First-principles data

When K3Ta2AsSe11 in #9 is calculated with DFT (PBEsol), the unit-cell parameter a is 14.790 angstrom, the b is 13.003 angstrom, the cell length c is 9.774 angstrom and the lattice parameter β is 99.12 degrees. When L21 Ru2VGe is calculated with vdW-DF3-opt2, the unit-cell parameter a is 5.986 angstrom. When GdRh2Si2 in I4/mmm is calculated with B3LYP, the unit-cell parameter a is 4.096 angstrom and the cell length c is 10.075 angstrom. Experimentally, it has a = 4.042, c = 9.986 Å (ThCr2Si2-type tetragonal, powder X-ray diffraction). We ran vdW-DF3-opt2 on TaCl4 in #12 and found that its unit-cell parameter a is 11.668 angstrom, its b is 6.756 angstrom, its cell length c is 8.155 angstrom and its lattice parameter β is 131.85 degrees. Measurements on TaCl4 (C2/m) find a = 11.898, b = 6.775, c = 8.145 Å (diffraction cell quoted from ICSD 402406, on the paper's own axes). When filled skutterudite CeFe4P12 in #204 is calculated with revTPSS, the unit-cell parameter a is 7.711 angstrom. In experiments on it, a = 7.792 Å (filled skutterudite, X-ray diffraction). We ran r²SCAN0 on VOCl in #59 and found that its unit-cell parameter a is 3.306 angstrom, its b is 3.744 angstrom and its cell length c is 8.238 angstrom. In experiments on VOCl (Pmmn), a = 3.78, b = 3.3, c = 7.91 Å (orthorhombic layered oxyhalide (FeOCl type), on the paper's own axes). When CaSi2B2O8 in #62 is calculated with HSE06+D3, the unit-cell parameter a is 7.978 angstrom, the b is 7.692 angstrom and the cell length c is 8.722 angstrom. In experiments on it, a = 8.038, b = 8.752, c = 7.73 Å (danburite (orthorhombic Pnam), 300 K, Pnam setting, X-ray diffraction, on the paper's own axes). We ran revPBE on RbSn2Br5 in I4/mcm and found that its unit-cell parameter a is 8.915 angstrom and its cell length c is 16.185 angstrom. In the lab, it shows a = 8.433, c = 14.735 Å (tetragonal, (NH4)Pb2Br5 type, 295 K, neutron powder diffraction). We ran r2SCAN meta-GGA on montebrasite (LiAl(PO4)(OH)) and found that its unit-cell parameter a is 5.032 angstrom, its b is 5.192 angstrom, its cell length c is 7.037 angstrom, its interaxial angle alpha is 106.55 degrees, its lattice parameter β is 109.33 degrees and its lattice angle γ is 97.93 degrees. In experiments on it, a = 5.18, b = 7.15, c = 5.04 Å (triclinic montebrasite, structure determination from earlier work, on the paper's own axes). When rock-salt YbSe in Fm-3m is calculated with DFT (PBE), the unit-cell parameter a is 5.850 angstrom. As measured, it has a = 5.66 Å (diffraction). When C15 LaPt2 in Fd-3m is calculated with revTPSS, the unit-cell parameter a is 7.756 angstrom. As measured, it has a = 7.776 Å (C15). We ran DFT-LDA on UAs2 in #129 and found that its unit-cell parameter a is 3.887 angstrom and its cell length c is 7.846 angstrom. In the lab, it shows a = 3.954, c = 8.116 Å (diffraction).